chalcopyrite MgSiP2 in I-42d by PBEsol → volume 21 Å³/atom; vs experiment: volume = 20.65 Å³/atom (diffraction)
BiAsSe₃ in R3m, #160, under 1 GPa pressure by BLYP+D3(BJ) → volume 25 Å³/atom
TaWCN in P6̄m2, #187 by MS1 → volume 11 Å³/atom
HfZr₂C₃ (hafnium zirconium carbide) in P3m1, #156 by MS0 → volume 16 Å³/atom
BeZn₅O₆ (beryllium zinc oxide) in P31m, #157 by r2SCAN → volume 11 Å³/atom
ottemannite Sn2S3 in Pnma by LDA → volume 22 Å³/atom; vs experiment: volume = 23.34 Å³/atom (diffraction)
TaRu intermetallic in Cmmm, #65 by HSE06 → volume 16 Å³/atom; vs experiment: TaRu (P4/mmm): volume = 15.37 Å³/atom (diffraction)
V₂MoCr intermetallic in Fm3̄m, #225, +0.75% uniaxial deformation along [110] by HISS → volume 13 Å³/atom
CoPd₃Ni₈ intermetallic in C2/m, #12 by r2SCAN → volume 12 Å³/atom
FeAs₂O in Pmc2₁, #26 by r2SCAN+D3(BJ) → volume 19 Å³/atom
HfIrGa5 in P4/mmm by BEEF-vdW → volume 18 Å³/atom
CrMo₃Ru₂ intermetallic in R3̄m, #166, -2.4% (112̄0) biaxial strain by MACE-MPA-0 (machine-learned potential) → volume 14 Å³/atom